Calculated properties

With r²SCAN, we obtain for a (001)-oriented surface of LaCu₃Si₂ (space group C2/m) a WF of 2.25 eV. In the lab, BaZnP2O7 (P-1) shows a volume of 13.01 Å³/atom (diffraction). With r2SCAN+rVV10, we obtain for BaZnP2O7 (space group P-1) a volume of 12.8 A^3/atom. Calculations on NiSc₇W₁₂O₄₈ (space group P1) with r²SCAN (remark: the magnetic order is undecided) yield a net spin moment of 0.04 μ_B/atom. Calculations on Ge on Ga's site in Ga27As26N (space group P1) with a hydrogen-like model (on r2SCAN's band mass) (remark: a hydrogen-like estimate) yield a donor level below the CBM (HSE06) of 0.01 eV and an ionisation energy of the defect's deepest level with respect to the nearer band edge (HSE06) of 0.01 eV. Calculations on YHfN2 (space group R-3m) with r²SCAN yield a crystal density of 9.52 g/cc, a signed distance to the hull of all other phases (positive above) of -17 meV atom⁻¹, an energy of cohesion of 6.99 eV per atom and a N(EF) of 0.21 per eV per atom. Calculations on a dilute As solute in ζ-Mn2N (space group Pbcn) with r²SCAN yield a N-site substitutional solution enthalpy of As of 1.17 eV, a solution energy of As on the N site at saturation of 2.19 eV and a misfit volume of substitutional arsenic on the nitrogen sublattice of 20.0 Å³. With HSE, we obtain for BiCu₃Te₃ (space group R3̄) a valence-band Nv*K* at the HSE06 level of 2.0, a mh* in the lightest direction (HSE06) of 0.13 m₀, a HSE06 hole effective mass along the heaviest direction of 1.23 m₀, a minimum vertical separation between the two highest valence bands near the VBM (HSE06) of 0.16 eV, an assured hole Fermi surface complexity factor (HSE06) of 2.0 and an assured hole DOS mass mdh calculated with the HSE06 hybrid functional of 0.29 m₀. Calculations on europium thiosilicate (Eu₂SiS₄) (space group P2₁/m) with HSE yield a computed band gap Eg of 2.00 eV.